Calculated properties

ordered CuIn$_{0.5}$Al$_{0.5}$S$_{1.5}$Te$_{0.25}$Se$_{0.25}$ (No. 1), at 2 GPa
functional: DFT-HSE06
volume: 20.8 Å³ per atom

ordered Mg$_{0.6}$Hg$_{0.4}$Se$_{0.4}$Te$_{0.6}$ (No. 44)
functional: MACE-MPA-0 (machine-learned potential)
volume: 33.1 Å³ per atom

SrRu$_2$Se$_6$ (No. 162)
functional: MACE-MPA-0 (machine-learned potential)
energy of formation: -0.53 eV per atom

Na2Ba2UO2S4 (P-1), +3.6% uniaxial strain along [001], other dimensions held
functional: DD-r²SCANH
calculated smallest direct gap: 3.378 eV

Ni$_2$Cu$_4$Al (No. 12)
functional: DFT-PBEsol
energy of formation: -0.15 eV per atom

Nb$_5$Pt (No. 12)
functional: DFT-r2SCAN
bulk modulus: 200 GPa

K2CdSiTe4 (I-42m), I-42m order with 33% unlike pairs
functional: DFT-PBEsol
volume: 31.3 Å³ per atom

Sn4Si3 (R3m)
functional: GFN1-xTB (tight binding)
volume: 28.4 Å³ per atom

Ti2OF5 (Imm2)
functional: PBEsol+U
net moment: 0.12 μB per atom

HfOI$_2$ (No. 160), at 1.5 GPa
functional: rev-vdW-DF2
volume: 22.9 Å³ per atom

MgZnTe2 (Pmn21), +1% uniaxial strain along [100]
functional: DFT-PBEsol
energy relative to the unstrained cell: 0.359 meV/atom
uniaxial stress, positive in tension: 0.471 GPa

FePt$_2$Zn (No. 123), +2.4% biaxial strain in the (001) plane
functional: DFT-PBEsol
mean in-plane stress, positive in tension: 5.569 GPa

CsNaMnH6 (F-43m)
functional: DFT-PBEsol
remark: without LO-TO splitting
top optical phonon: 1699 cm⁻¹

Ba$_4$BiO$_6$ (No. 167)
functional: optB86b-vdW
calculated band gap: 0.00 eV

ZrCrSi$_4$C$_6$ (No. 25)
functional: DFT-PBEsol
density of states within about 0.4 eV of the Fermi level: 0.245 states/eV per atom
spin polarisation near the Fermi level: 1.84 %
largest spin moment on one atom: 0.274 μB

plutonium diselenide (No. 129), +1.5% biaxial strain in the (001) plane
functional: M06-SX
largest spin moment on one atom: 5.034 μB

LaLiF$_4$ (No. 123)
functional: DFT-HSE06
calculated band gap: 8.95 eV

Cd$_3$Hg$_2$ZnSe$_6$ (No. 156), on the lattice of Cd3Hg2ZnS6
functional: HSEsol
calculated smallest direct gap: 0.882 eV

In3GaP3As (P3m1)
functional: DFT-HSE06
calculated band gap: 0.85 eV

La2Zr2O7 (Fd-3m), at 6 GPa
functional: DFT-HSE06
lattice constant a: 10.67 Å
density: 6.265 g/cm³
mean distance to the nearest neighbour: 2.143 Å
shortest distance from Zr to its first shell of neighbours: 2.081 Å
longest distance from Zr to its first shell of neighbours: 2.081 Å
change in volume: -3.216 %
expt.: La2Zr2O7 (Fd-3m) at ambient pressure: a = 10.795 Å (powder XRD at ambient conditions), density = 6.05 g/cm³

CrV$_3$P$_4$ (No. 6), -1% biaxial strain in the (001) plane
functional: DFT-r2SCAN
longest distance from P to its first shell of neighbours: 2.728 Å
strain normal to the (001) plane: 0.633 %

RhCo$_3$Ni$_2$Ga$_6$ (No. 139)
functional: PBEsol+DMFT
largest lasting moment of a d shell in the paramagnet: 0.340 μB
largest instantaneous moment of a d shell: 1.407 μB
mass enhancement of the quasiparticles: 1.469

ordered K$_{1.5}$Rb$_{1.5}$H$_2$Br (No. 5)
functional: DFT-r2SCAN
energy of formation: -0.84 eV per atom

La2MnPd3P4 (P-4m2)
functional: DFT-PBEsol
remark: not the ground state
net moment: 0.34 μB per atom